First-principles data

Rb2CaBrCl3 (space group Immm); r2SCAN+rVV10; electron effective mass along b 0.45 m_0; me* along a 0.45 m_0; electron effective mass along the c axis 0.47 m_0
WSe2 (space group P-6m2); r2SCAN shifted to the HSE06 gap+SOC; static refractive index n(0) 3.27; high-frequency dielectric constant ε∞ 10.7; refractive index n (λ = 589 nm) 3.82; long-wavelength Δn 0.744; 589 nm birefringence 1.254; threshold energy for direct absorption of 1 per micrometer 1.71 eV [lab value: WSe2 (P63/mmc): refractive index = 4.5 (at 589 nm, only one index listed); WSe2 (layered, uniaxial, P63/mmc): size of the birefringence = 1.34 (at 1550 nm, optically negative, spectroscopic ellipsometry)]